First-principles data

PBE+D3(BJ) gives a two-dimensional crystal of ordered W0.5Mo0.5STe (space group Cm) (1L) (remark: doubtful) an electron affinity of 3.20 eV.
DFT-PBE gives a NaCl-type strontium telluride(110) slab (thickness t = 14.0 Å) an electron affinity of 2.65 eV. Measurements on SrTe (Fm-3m) find an electron affinity of 2.4 eV (temperature dependence of conductivity and thermionic emission).
DFT-PBE predicts that a sheet of PtS2 (space group P-3m1) (1 layer) has an electron affinity of 4.54 eV.
DFT (LDA) gives a (010)-oriented surface of silicon dioxide (SiO2) (space group Pna2_1) (thickness t = 14.2 Å) an electron affinity of 4.10 eV. When SiO2 (amorphous) is measured, the electron affinity is 0.9 eV (298 K).